First-principles data

Compound & Symmetry & Theory & Volume [Å³ per atom] & experiment \\
\hline
SnGeSi$_{10}$ & Pm, #6 & PBEsol & 21 & - \\
orthorhombic Cu2GeSe3 & Imm2 & PBEsol & 21 & Cu2GeSe3 (Cc): volume = 21.48 Å³/atom (293 K, diffraction) \\